Calculations on ordered ZrS$_{0.5}$Se$_{1.5}$ (Pmm2, #25) with HSE06+D3(BJ) (remark: doubtful: it includes the strain energy of another functional's geometry) yield an E$_f$ of -1.41 eV per atom.

With LDA+U, we obtain for MnSe (P-3m1) (+2% biaxial strain in the (0001) plane, other dimensions held) a magnetic moment of 0.00 μB per atom.

Calculations on PdPt$_2$RuSi$_4$ (Pm, #6) with LAK yield a density of states N(E) averaged over approximately E$_F$ ± 0.2 eV of 0.232 states/eV per atom.

Calculations on Ti$_2$Ta (Fd$\bar{3}$m, #227) with MACE-MPA-0 (machine-learned potential) yield a bulk modulus of 109 GPa.

With HSE06+D3(BJ), we obtain for C$_4$H$_{10}$N$_2$S$_4$ (P2$_1$/c, #14) a m$_e$* of 1.26 m_0.

With AM05, we obtain for Pt$_3$GeS$_4$ (Pmm2, #25) (keeping the Ni$_3$GeS$_4$ lattice) a density of states N(E) averaged over approximately E$_F$ ± 0.2 eV of 0.462 states/eV per atom.

With SevenNet-0 (machine-learned potential), we obtain for CsMnVF6 (P-31m) a transverse wave speed c$_T$ in a polycrystalline solid of 1.935 km/s and a θ$_D$ from elastic constants of 236.3 K.

With PBEsol+DMFT, we obtain for PtCuSr$_3$O$_6$ (C2/c, #15) a largest long-lived d-shell local moment in the paramagnetic state of 0.858 Bohr magnetons and a highest instantaneous on-site magnetic moment of the d electrons of 0.944 Bohr magnetons.

Calculations on ZrSn2S4Se2 (C2/m) with HSE06+D3 yield a mass density of 4.645 g/cm3, an average nearest-neighbor distance ⟨d$_{NN}$⟩ of 2.591 Å, a lattice constant a of 19.24 Å, a unit-cell parameter b of 3.694 Å, a c of 6.188 Å and a lattice angle β of the conventional cell of 91.43 °.

With r2SCAN, we obtain for LaTeO (Cmce, #64) ((001) in-plane biaxial strain of +1.5%) a volume per atom of 24.2 Å³ per atom.

Calculations on Al$_2$Rh$_3$Pt$_3$ (Pmmm, #47) with r²SCAN+rVV10 yield a density of states N(E) averaged over approximately E$_F$ ± 0.2 eV of 0.634 states/eV per atom.

Calculations on Zn2MoO4 (C2/c) (+2.4% uniaxial strain along [010]) with r2SCAN yield a theoretical minimum direct band gap of 0.826 eV.

Calculations on BiKSTe (R3m, #160) with PBEsol yield a m$_e$* of 0.16 m_0.

Calculations on ordered Ti$_{0.8}$Zr$_{0.2}$Te$_2$ (P$\bar{3}$m1, #164) with optPBE-vdW yield an E$_f$ of -0.75 eV per atom.

With LDA, we obtain for Ru$_5$NbC$_4$ (P4/mmm, #123) a theoretical energy gap of 0.00 eV.

Calculations on RbBrCl$_2$ (R$\bar{3}$m, #166) with PBEsol yield an elastic tensor component C$_{13}$ of 5.40 GPa, an elastic tensor component C$_{33}$ of 33.92 GPa, an elastic tensor component C$_{44}$ of 6.02 GPa, a Voigt-Reuss-Hill Poisson ratio ν$_{VRH}$ of 0.301, a polycrystalline longitudinal sound velocity of 2.566 km/s and a transverse wave speed c$_T$ in a polycrystalline solid of 1.370 km/s.

Calculations on In$_6$NSb$_2$PAs$_2$ (Cm, #8) ((001) in-plane biaxial strain of +1.2%) with LDA yield a density of states N(E) averaged over approximately E$_F$ ± 0.4 eV of 0.149 states/eV per atom.

With r2SCAN, we obtain for Cu$_5$Ge (R32, #155) a volume per atom of 12.0 Å³ per atom.

With HSE06, we obtain for PbCdSnTe3 (P3m1) (remark: doubtful) a theoretical energy gap of 0.25 eV.

Calculations on FeAl$_5$V$_2$ (Cmmm, #65) with PBEsol+DMFT yield a largest long-lived d-shell local moment in the paramagnetic state of 2.153 Bohr magnetons and a highest instantaneous on-site magnetic moment of the d electrons of 2.482 Bohr magnetons.

Calculations on BS (P63/mmc) with LDA yield a volume per atom of 10.3 Å³ per atom.

With OFR2, we obtain for Ag2O3 (Fdd2) (+1% biaxial strain in the (100) plane) a theoretical energy gap of 0.49 eV.

With r2SCAN, we obtain for FeTaScGe$_2$ (C2/m, #12) a volume per atom of 15.7 Å³ per atom.

With PBEsol, we obtain for Al$_5$In$_2$As$_4$Sb$_3$ (R3m, #160) a theoretical energy gap of 0.00 eV.

Calculations on PbAgY (P6$_3$/mmc, #194) with r²SCAN+rVV10 yield a density of states N(E) averaged over approximately E$_F$ ± 0.2 eV of 0.396 states/eV per atom.

With HSE06, we obtain for Ga$_4$Cu$_2$S$_6$IBr (P1, #1) (at p = 4.5 GPa) a lattice constant a of 6.404 Å, a unit-cell parameter b of 7.292 Å, a c of 7.502 Å, a mass density of 4.617 g/cm3, an average nearest-neighbor distance ⟨d$_{NN}$⟩ of 2.274 Å and a minimum first-shell coordination distance d$_{min}$ of Ga of 2.239 Å.

With HSE06, we obtain for V$_2$AgScO$_7$ (C2, #5) (-1.6% strain applied along the [100] axis) a lattice constant a of 7.206 Å, a unit-cell parameter b of 8.715 Å, a c of 4.972 Å, a mass density of 4.014 g/cm3, an average nearest-neighbor distance ⟨d$_{NN}$⟩ of 1.787 Å and a minimum first-shell coordination distance d$_{min}$ of Ag of 2.348 Å.

Calculations on Li12As2BiP (Imm2) (-2.4% uniaxial strain along [010]) with AK13 (remark: doubtful) yield a harmonic mean of the directional hole effective masses of 0.527 m_0.

With r2SCAN, we obtain for Cu$_4$Ti$_3$ (I4/mmm, #139) ((001) in-plane biaxial strain of +1.2%) a density of states N(E) averaged over approximately E$_F$ ± 0.2 eV of 0.380 states/eV per atom, a spin polarization near E$_F$ of -9.83 %, a highest spin magnetic moment among all atomic sites of 0.390 Bohr magnetons, an energy relative to the unstrained structure of 2.594 meV atom⁻¹ and an average in-plane stress (σ$_{xx}$ + σ$_{yy}$)/2 (tensile > 0) of 2.679 GPa. When unstrained Cu4Ti3 (I4/mmm) is measured, the ordered moment is 0.17 μB (single crystal, for Ti, 5 K, single-crystal neutron diffraction).

Calculations on InGeS3 (P-31m) with r²SCAN+D3(BJ) yield a volume per atom of 22.4 Å³ per atom.

With rVV10, we obtain for C$_4$Cl$_3$CoO$_4$Ge (R3, #146) a m$_e$* of 2.38 m_0.

With PET-MAD-S 1.6 (machine-learned potential), we obtain for Zn$_6$AgHf (P4/mmm, #123) (remark: without LO-TO splitting) a highest-frequency Γ mode without LO–TO splitting of 192 cm^-1.